## ordered Ba₀.₅Sr₀.₅HfO₃ (Amm2)
HSE06@PBE results
theoretical smallest direct gap: 5.675 eV

## zinc-blende hafnium carbide (F4̄3m)
GW (G₀W₀@PBE) results
remark: doubtful: the step to a band edge, which was taken from another method's bands, may not hold here
theoretical smallest direct gap: 0.688 eV

## silica (P4₂/mnm), in the GeO₂ lattice
PBE0 results
theoretical smallest direct gap: 5.077 eV

## ordered Ba₀.₅Sr₀.₅TiO₃ (P4/mmm), in the BaSrHf₂O₆ lattice
HSE results
theoretical smallest direct gap: 2.968 eV
experiment: Ba0.5Sr0.5TiO3 (alloy, Pm-3m): smallest direct gap 3.96 eV (film, optical transmittance)

## zinc-blende ZnS (F4̄3m), sheared by +2.25% between the [001] and [110] axes
GW (G₀W₀@PBE) results
theoretical smallest direct gap: 3.324 eV
experiment: unstrained ZnS (sphalerite, F-43m): band gap 3.54 eV (298 K)

## ZrPtGe (F4̄3m), P = 6 GPa
LDA results
theoretical smallest direct gap: 1.882 eV

## triclinic CaGe₂O₅
revPBE+D3(BJ) results
theoretical smallest direct gap: 2.402 eV

## tetragonal PbTiO3 (P4mm), +3% biaxial strain in the (110) plane, other dimensions held
GW (G₀W₀@LDA) results
theoretical smallest direct gap: 3.889 eV